zinc-blende gallium(III) arsenide (F4̄3m), -2% (110) biaxial strain | GGA-PBEsol | E_strained − E_unstrained: 9.217 meV per atom | average of the two in-plane principal stresses (tension taken as positive): -3.158 GPa
WMoS₂Se₂ (P6̄m2), +1% (0001) biaxial strain, out-of-plane dimension fixed | PET-OMAD-S+D3(BJ) (machine-learned potential) | lowest q = 0 optical phonon frequency ν_opt (minus sign if imaginary): 33.80 cm⁻¹
Tl₂AgTiF₆ (Fm3̄m), +1.5% (001) biaxial strain, out-of-plane dimension fixed | GGA-PBE (remark: doubtful) | D(E) averaged from about 0.2 eV below to about 0.2 eV above EF: 0.607 states/eV per atom
yttrium monochloride, two-dimensional crystal, +1.2% equibiaxial in-plane strain | rSCAN | vacuum work function: 4.49 eV
InGaAlP₃ (P3m1) | GGA-PBE (remark: doubtful: it includes the strain energy of another functional's geometry) | formation energy per atom: -0.39 eV atom⁻¹
Li₂TaNbO₆ (R3), uniaxially strained by +3.6% along [0001] | mBJ | calculated minimum direct band gap: 4.354 eV
ThPb (I41/amd) | GGA-PBEsol | volume: 29.4 Å^3/atom; vs measured: volume = 29.15 Å³/atom (diffraction)
CoPtNi₂Si₄ (P2₁/m) | SevenNet-0 (machine-learned potential) | Hill shear modulus: 46.50 GPa | Hill-averaged Young's modulus: 127.9 GPa | isotropic Poisson ratio (VRH): 0.375 | longitudinal wave speed cL in a polycrystal: 5.455 km s⁻¹ | polycrystalline transverse sound velocity: 2.438 km s⁻¹ | elastic Debye temperature θD: 349.7 K
1T-tin(IV) selenide | GW (G0W0@LDA) | calculated minimum direct band gap: 1.206 eV; vs measured: smallest direct gap = 1.62 eV (optical measurement)
W3MoSe8 (Imm2) | GFN1-xTB (tight binding) | hole eff. mass (directional harmonic avg.): 1.147 m_e
ZrTi5N6 (C2/m), +1% biaxial strain in the (001) plane | LAK | calculated bandgap energy: 0.00 eV
PbHgSe₂ (R3̄m) | GGA-PBE (remark: doubtful) | D(E) averaged from about 0.2 eV below to about 0.2 eV above EF: 0.166 states/eV per atom
MgCd₃Zn₃O₇ (Cm) | GGA-PBE | electron effective mass m*: 0.09 m_e
SrMg₂CO (P3m1), -0.8% (101̄0) biaxial strain | GGA-PBEsol | calculated bandgap energy: 0.00 eV
2H-LiNbS2 (P63/mmc), -1.2% uniaxial strain along [11-20] | CHGNet 0.3.0 (machine-learned potential) | lowest q = 0 optical phonon frequency ν_opt (minus sign if imaginary): 33.26 cm⁻¹
indium(III) antimonide (R3̄m), under 2 GPa | BLYP | D(E) averaged from about 0.2 eV below to about 0.2 eV above EF: 0.667 states/eV per atom | Fermi velocity averaged over the Fermi surface: 9.550 10⁵ m/s